Crystal; Symmetry; Theory; Remark; Result; experiment
Ag2MoO4; Fd-3m; r²SCAN+U+rVV10; -; E_f -1.21 eV atom⁻¹; formation enthalpy -840.6 kJ/mol (298.15 K)
Si3N4; P2/m; DFT-r2SCAN; -; calculated electronic band gap 3.74 eV; Si3N4 (amorphous): band gap 5.0 eV (298 K)
HgCdBe3Se5; P21, monoclinic; r²SCAN+rVV10; -; atomic volume 21.0 Å3/atom; -
strontium orthoplumbate (Sr2PbO4); Pbam, orthorhombic; DFT-PBEsol; -; E_f -2.14 eV atom⁻¹; formation enthalpy -1565 kJ/mol (powder, 298.15 K, isoperibol solution calorimetry in 6M HCl)
KCa2PdSbO6; C2/c, monoclinic; DFT-HSE06; -; calculated electronic band gap 3.70 eV; -
CaGaTaO5; C2/c, monoclinic; HSE06, of the electrons alone, at long wavelengths; -; "double refraction 0.038; refractive index n 1.907"; -
Mg3ZnO4; I4/mmm, tetragonal; DFT-HSE06; -; calculated minimum direct band gap 5.54 eV; -
CsLiMg6(BF4)14; P-3, trigonal; DFT-r2SCAN; -; E_f -3.27 eV atom⁻¹; -
Ga2SbSe2; R-3m, rhombohedral; DFT-HSE06; -; calculated electronic band gap 0.29 eV; -
HfTa2C3; P63mc, hexagonal; DFT-r2SCAN; -; B0 307 GPa; -
Ti2OsIr2Ge2; R3m; DFT-r2SCAN; -; B0 223 GPa; -
Ba3Ge2H2O6; R-3m, rhombohedral; G0W0 from r²SCAN; -; calculated Eg (G0W0) 6.61 eV; -
ZrTe3O8; Ia-3, cubic; DFT-HSE06; -; calculated electronic band gap 5.17 eV; -
Be6W5O20(O2)2; P-4, tetragonal; DFT-r2SCAN; -; magnetic moment per atom 0.06 μB/atom; -
CaCdHf2O6; R3; DFT-r2SCAN; -; atomic volume 12.9 Å3/atom; -
Zn4(O2)(SeO4)3(121) surface; I-4, tetragonal; DFT-r2SCAN; perhaps lowered by a distortion; surface energy 0.42 J/m^2; -